Simulation summary

r²SCAN+U+rVV10 run on triclinic FeH10C8O12 in P-1 finished: average volume per atom = 9 A^3/atom; vs observed: volume 9.52 Å³/atom (298 K, diffraction)
r²SCAN run on cubic PtSbS in P213 finished: average volume per atom = 20 A^3/atom
r²SCAN run on Y0.9Sc0.1VO4 in I41/a, chemically disordered alloy finished: average volume per atom = 12 A^3/atom
r²SCAN run on Zn0.5Mg0.5TiO3 in R-3, random alloy finished: average volume per atom = 10 A^3/atom
r²SCAN run on orthorhombic GaCd2AgS4 in Pmn21 finished: average volume per atom = 23 A^3/atom; vs observed: volume 23.30 Å³/atom (293 K, diffraction)
r²SCAN+rVV10 run on Ca4BiAsO in I4/mmm, chemically disordered alloy finished: average volume per atom = 24 A^3/atom
r²SCAN run on CdSiAs0.214P1.786 in I-42d, chemically disordered alloy finished: average volume per atom = 22 A^3/atom
r²SCAN run on Sc4GeTe3 in Cmmm finished: average volume per atom = 24 A^3/atom
r²SCAN+U+rVV10 run on monoclinic NiAg3Br8 in C2/m finished: average volume per atom = 26 A^3/atom
r²SCAN+U run on rhombohedral NiGeO3 in R-3 finished: average volume per atom = 10 A^3/atom
r²SCAN run on V0.733W0.267B in Cmcm, random alloy finished: average volume per atom = 9 A^3/atom
r²SCAN+U run on orthorhombic V2SiO5 in Fddd finished: average volume per atom = 11 A^3/atom
r²SCAN run on tetragonal Ti4Sr3BaO12 in I4mm finished: average volume per atom = 12 A^3/atom
r²SCAN run on copper metaborate CuB2O4 finished: average volume per atom = 9 A^3/atom; vs observed: volume 8.82 Å³/atom (diffraction)
r²SCAN+rVV10 run on Ti0.238Hf0.762Te2 in P-3m1, chemically disordered alloy finished: average volume per atom = 30 A^3/atom
r²SCAN run on tetragonal Ba3GeO5 in P4/ncc finished: average volume per atom = 17 A^3/atom
r²SCAN+U run on YV0.25Al0.75O3 in Pnma, chemically disordered alloy finished: average volume per atom = 10 A^3/atom
r²SCAN+rVV10 run on Cd0.625V0.375S in P63mc, chemically disordered alloy finished: average volume per atom = 23 A^3/atom
r²SCAN run on Pt2Al2.25In0.75 in P-3m1, random alloy finished: average volume per atom = 17 A^3/atom
r²SCAN run on chalcopyrite CdGeP2 in I-42d finished: average volume per atom = 22 A^3/atom; vs observed: volume 22.15 Å³/atom (diffraction)
r²SCAN run on Nb3Te0.75Pb0.25 in Pm-3n, chemically disordered alloy finished: average volume per atom = 18 A^3/atom
r²SCAN+U run on CaV0.5Zr0.5O3 in Pnma, chemically disordered alloy finished: average volume per atom = 12 A^3/atom
r²SCAN run on Mg2ZnSeS2 in Cmc21 finished: average volume per atom = 23 A^3/atom
r²SCAN+U run on Fe0.25Al0.75BO3 in R-3c, random alloy finished: average volume per atom = 8 A^3/atom
r²SCAN+rVV10 run on Ti0.256Zr0.744S2 in P-3m1, chemically disordered alloy finished: average volume per atom = 22 A^3/atom
r²SCAN run on tetragonal NiCa2N2 in I4/mmm finished: average volume per atom = 15 A^3/atom; vs observed: volume 15.56 Å³/atom (297 K, diffraction)
r²SCAN+rVV10 run on AgIn0.125Ga0.875Se2 in I-42d, chemically disordered alloy finished: average volume per atom = 25 A^3/atom
r²SCAN+rVV10 run on CuSe2Br in P21/c finished: average volume per atom = 25 A^3/atom
r²SCAN run on Al1.25As0.75O3 in R-3c, chemically disordered alloy (remark: The cell didn't keep the structure that is given, since its atoms moved up to 2.1 Å from their sites, so its values are those of a distorted form; The semilocal gap was 0.09 eV narrower at other k-points than at the end members' valleys, so the gap is too wide by about that) finished: average volume per atom = 12 A^3/atom
r²SCAN+rVV10 run on monoclinic CrPdTe4 in P2/m finished: average volume per atom = 25 A^3/atom
r²SCAN run on tetragonal Pd2BaP4 in I4/mmm finished: average volume per atom = 20 A^3/atom
r²SCAN+rVV10 run on In0.625Ga0.375Se in P-6m2, random alloy finished: average volume per atom = 28 A^3/atom